When tin nitride (Sn3N4) (I-43d, No. 220) (at 15 gigapascals) is calculated with rev-vdW-DF2, the calculated energy band gap is 1.10 eV. As measured, Sn3N4 (γ, spinel, Fd-3m) at ambient pressure has a band gap of 1.6 eV (direct, approximate).

We ran r²SCAN on CdPb3S2Te2 (Cmm2, No. 35) and found that its average volume per atom is 29.7 A^3/atom.

When HfZr2O6 (I4/mmm, No. 139) is calculated with MACE-MPA-0 (machine-learned potential), the enthalpy of formation is -3.52 eV atom⁻¹.

We ran vdW-DF-C09 on SrCo2P2 (I4/mmm) and found that its enthalpy of formation is -0.92 eV atom⁻¹.

When W2MoSi6 (C222, No. 21) ((001) plane strained biaxially by -0.5%) is calculated with PBE0 (remark: doubtful: it includes the strain energy of another functional's geometry), the E_strain is 0.280 meV per atom.

We ran r²SCAN on simple cubic bismuth (starting from the P21/m structure) and found that its density of states within about 0.4 eV of the Fermi energy is 0.593 states/eV per atom and its relative energy E_rel (reference: Pm-3m structure) is -1.12 meV per atom.

When a two-dimensional crystal of WMoS3Se is calculated with PBE0@PBE (remark: doubtful), the E_vac − E_VBM is 6.44 eV.

We ran DFT-LDA on PbSiAs2 (R3m) (+1.5% biaxial strain in the (0001) plane) (remark: without LO-TO splitting) and found that its highest-frequency Γ mode without LO–TO splitting is 433 cm⁻¹.

When GaAlO3 (Cm) is calculated with GGA-PBEsol, the hole eff. mass (directional harmonic avg.) is 3.823 m_0.

When BaMnAsCl (Cm, No. 8) ((001) plane strained biaxially by +2.4%) is calculated with rev-vdW-DF2, the average volume per atom is 29.7 A^3/atom.

When SnSi7C8 (P3m1) is calculated with GGA-PBEsol, the hole eff. mass (directional harmonic avg.) is 0.616 m_0.

When InAlAsBi (Pmm2, No. 25) ((100) plane strained biaxially by -1%) is calculated with r²SCAN0 (remark: doubtful: the step to a band edge, which was taken from another method's bands, may not hold here), the calculated energy band gap is 0.00 eV.

When RuCo3Si8 (C2/m, No. 12) is calculated with PET-OMat-S (machine-learned potential), the average volume per atom is 13.6 A^3/atom.

When K2SbNbO6 (Pm, No. 6) is calculated with SevenNet-l3i5 (machine-learned potential), the enthalpy of formation is -1.99 eV atom⁻¹.

We ran SCC-DFTB (tight binding) on R8 Si (R-3) (+0.5% uniaxial strain along [0001]) (remark: without LO-TO splitting) and found that its highest-frequency Γ mode without LO–TO splitting is 484 cm⁻¹. Measurements on unstrained Si (diamond, Fd-3m) find a highest zone-centre phonon of 521 cm⁻¹ (Raman scattering).

We ran SevenNet-0 (machine-learned potential) on Sr2CuAsO6 (Fm-3m, No. 225) and found that its lowest optical phonon frequency at Γ (imaginary shown as negative) is -79.78 cm⁻¹.

We ran GGA-PBEsol on gamma-copper(I) bromide (F-43m, No. 216) ((001) plane strained biaxially by +3%) and found that its average volume per atom is 22.1 A^3/atom. Experiment gives unstrained CuBr (F-43m) a volume of 23.03 Å³/atom (diffraction).

We ran r²SCAN on alumina (Al2O3) (Pna21, No. 33) and found that its d_max from Al to its first coordination shell is 2.241 angstrom.

When rocksalt silver chloride (Fm-3m, No. 225) is calculated with DFT-LDA (remark: without LO-TO splitting), the highest-frequency Γ mode without LO–TO splitting is 143 cm⁻¹. Experimentally, it has a highest zone-centre phonon of 119 cm⁻¹ (25 K, far-infrared reflection).

We ran B3LYP on magnesium sulfide (MgS) (P63mc, No. 186) ((0001) plane strained biaxially by -2%) and found that its calculated energy band gap is 5.07 eV.

When Nb6SiC2N3 (Amm2, No. 38) is calculated with rVV10, the density of states within about 0.4 eV of the Fermi energy is 0.521 states/eV per atom.

We ran GGA-PBEsol on GaInPSb (R3m, No. 160) (+1.6% [0001] uniaxial strain) and found that its average volume per atom is 27.2 A^3/atom.

When TaSi4C5 (R3m) is calculated with GFN1-xTB (tight binding), the average volume per atom is 11.8 A^3/atom.

When titanium dioxide (TiO2) (P6422, No. 181) is calculated with GGA-PBE, the average volume per atom is 20.2 A^3/atom. When TiO2 (P42/mnm) is measured, the volume is 10.40 Å³/atom (diffraction).

We ran GGA-PBEsol on Al4As3P (P-43m) and found that its C44 is 53.34 GPa, its Poisson's ratio νH in the Hill approximation is 0.270, its estimated Vickers hardness (empirical correlation) is 6.211 GPa, its longitudinal acoustic velocity (polycrystalline average) is 6.206 km s⁻¹, its transverse wave speed cT in a polycrystalline solid is 3.482 km s⁻¹ and its elastic Debye temperature θD is 410.2 K.

When tantalum pentoxide (Ta2O5) (Cmmm, No. 65) (+2% [010] uniaxial strain) is calculated with CHGNet 0.3.0 (machine-learned potential) (remark: without LO-TO splitting), the highest-frequency Γ mode without LO–TO splitting is 813 cm⁻¹.

When wurtzite BP (P63mc) (+0.5% biaxial strain in the (0001) plane) is calculated with SCAN, the electron effective mass is 0.34 m_0. Experiment gives unstrained BP (zincblende, F-43m) an electron mass of 0.67 m_e (300 K).

We ran rev-vdW-DF2 on zinc silicon nitride (ZnSiN2) (P-6m2, No. 187) and found that its mass density is 4.180 g/cm^3, its mean distance to the closest neighbouring atom is 1.835 angstrom, its a is 3.178 angstrom, its unit-cell parameter c is 5.518 angstrom and its average distance from the Si site to its 3 nearest neighbors is 1.835 angstrom.

We ran GGA-PBEsol on Al2Ga2SiO8 (C2/m) (+1.6% uniaxial strain along [100]) and found that its E_strain is 1.127 meV per atom and its uniaxial stress (tension positive) is 2.545 GPa.

When silver arsenide (Ag3As) (Pmm2, No. 25) ((001) plane strained biaxially by +1%) is calculated with rev-vdW-DF2, the average volume per atom is 18.2 A^3/atom.

When InGa4AsSb4 (R3m) is calculated with GGA-PBEsol, the enthalpy of formation is -0.11 eV atom⁻¹.

We ran GGA-PBE on CaF2-type PtGa2 and found that its enthalpy of formation is -0.57 eV atom⁻¹.